Computed values

Q: What does HSE06@PBE give for rock-salt LiCl (space group Fm-3m) (+1% biaxial strain in the (001) plane)?
A: The computed smallest direct gap is 7.708 eV.
In the lab, unstrained LiCl (Fm-3m) shows a band gap of 9.4 eV.

Q: What does revPBE give for Al2O3 (space group R3m) (+1.5% uniaxial strain along [11-20], other dimensions held)?
A: The computed smallest direct gap is 3.974 eV.
Measurements on unstrained Al2O3 (α, R-3c) find a band gap of 8.8 eV (direct).

Q: What does mBJ give for K₂CuSb (space group #63)?
A: The computed smallest direct gap is 1.865 eV.

Q: What does GGA-PBEsol give for Y₆ScInN₈ (space group #12) (+2.4% strain applied along the [001] axis)?
A: The computed smallest direct gap is 0.625 eV.

Task: estimate the GGA-PBEsol result for In₂CH₂ (space group #119) (same cell size and shape as Y₂CH₂).
Answer: computed smallest direct gap 0.813 eV

Q: What does HSE06@PBE give for CSi3O8 (space group C2/m)?
A: The computed smallest direct gap is 5.145 eV.

Task: estimate the AM05 result for a sheet of BiScSeTe2.
Answer: computed smallest direct gap 0.763 eV

Task: estimate the GGA-PBEsol result for PbGeBr₄ (space group #12) (same cell size and shape as PbGeCl₄).
Answer: computed smallest direct gap 2.451 eV

Q: What does GGA-PBE give for zinc-blende ZnSe (space group F-43m) (+2% biaxial strain in the (111) plane)?
A: The computed smallest direct gap is 0.938 eV.
Measurements on unstrained ZnSe (zincblende, F-43m) find a band gap of 2.7 eV (298 K).

Task: estimate the GLLB-SC result for SnSi₃O₈ (space group #12) ((010) in-plane biaxial strain of +2%, no out-of-plane cell relaxation).
Answer: computed smallest direct gap 5.533 eV

Task: estimate the r²SCAN result for LaYO₃ (space group #156).
Answer: computed smallest direct gap 4.892 eV

Task: estimate the GGA-PBE result for a sheet of Ge2NCl.
Answer: computed smallest direct gap 1.232 eV